First-principles data

With r2SCAN+rVV10, we obtain for Na2CdOF2 (P4/nmm) a formation energy of -2.40 eV/atom.
With r2SCAN, we obtain for PtGeO3 (R-3m) a formation energy of -0.91 eV/atom.
Calculations on BaPdO2 (Pnma) with r2SCAN yield a formation energy of -1.83 eV/atom.
Calculations on Zr4TaB2 (I4/mcm) with r2SCAN yield a formation energy of -0.21 eV/atom.
With r2SCAN, we obtain for Sc5CS4 (C2/m) a formation energy of -1.92 eV/atom.
With r2SCAN+U, we obtain for Sr3VO5 (Pnma) a formation energy of -2.94 eV/atom.
With r2SCAN+U, we obtain for Fe3GaO6 (Pna21) a formation energy of -1.81 eV/atom.
Calculations on Cu2NbO4F (C2) with r2SCAN yield a formation energy of -1.90 eV/atom.
When B2O3 (phase not stated) is measured, the formation enthalpy is -1271.9 kJ/mol (single crystal, 298.15 K, fluorine combustion calorimetry). Calculations on B2O3 (P32) with PBE0 yield a formation energy of -2.44 eV/atom.
Calculations on AlCrO4F (P41212) with r2SCAN+rVV10 yield a formation energy of -2.53 eV/atom.
Calculations on MgRu (P21) with r2SCAN yield a formation energy of -0.07 eV/atom.
Calculations on Sc2Ag3Ge3 (P4/mmm) with r2SCAN yield a formation energy of -0.22 eV/atom.
Calculations on Mg2NbN3 (C2/c) with r2SCAN yield a formation energy of -1.21 eV/atom.
With r2SCAN+U, we obtain for RbSrFe3O6 (P21) a formation energy of -1.97 eV/atom.
With r2SCAN, we obtain for 2H delafossite AgAlO2 a formation energy of -2.18 eV/atom.
With r2SCAN, we obtain for Sr4Cr3O10 (I4/mmm) a formation energy of -2.73 eV/atom.
Calculations on YCu5S4 (C2/m) with r2SCAN+rVV10 yield a formation energy of -0.75 eV/atom.
With r2SCAN, we obtain for CaRuSiSe5 (P21) a formation energy of -0.75 eV/atom.
Calculations on TiRu3B2 (P-62m) with r2SCAN yield a formation energy of -0.47 eV/atom.
Calculations on Sr3La2Sb4 (P212121) with r2SCAN yield a formation energy of -1.37 eV/atom.
With r2SCAN, we obtain for NbZn (P4/mmm) a formation energy of -0.12 eV/atom.
Calculations on SbAs (Pnma) with r2SCAN yield a formation energy of 0.00 eV/atom.
With r2SCAN+rVV10, we obtain for Mg2O(CN2) (C2/m) a formation energy of -1.50 eV/atom.
Calculations on Hf5Nb3 (Immm) with PBEsol yield a formation energy of 0.05 eV/atom.
With r2SCAN, we obtain for BaHf5Sn3 (Immm) a formation energy of -0.34 eV/atom.
Calculations on Mn8Ni6ZnGaSb8 (F-43m) with r2SCAN yield a formation energy of -0.26 eV/atom.
Calculations on Ta4Ge (Pmn21) with r2SCAN yield a formation energy of -0.19 eV/atom.
As measured, CoTe2 (Pnnm) has a formation enthalpy of -19.5 kcal/mol, or -0.282 eV/atom (measured at 603-723 K, corrected to 298 K with estimated heat capacity change, emf cell). With r2SCAN+rVV10, we obtain for CoTe2 (P-3m1) a formation energy of -0.17 eV/atom.
With r2SCAN, we obtain for CeCoB4 (I4/mmm) a formation energy of -0.59 eV/atom.
With r2SCAN, we obtain for ZrTiWMn3 (P63mc) a formation energy of -0.07 eV/atom.
Calculations on Si2CO2 (P21) with r2SCAN+rVV10 yield a formation energy of -1.90 eV/atom.
In the lab, GeS2 (P21/c) shows a formation enthalpy of -125 kJ/mol, or -0.431 eV per atom (at 298 K, by fluorine bomb calorimetry). With r2SCAN, we obtain for GeS2 (P-3m1) a formation energy of -0.26 eV/atom.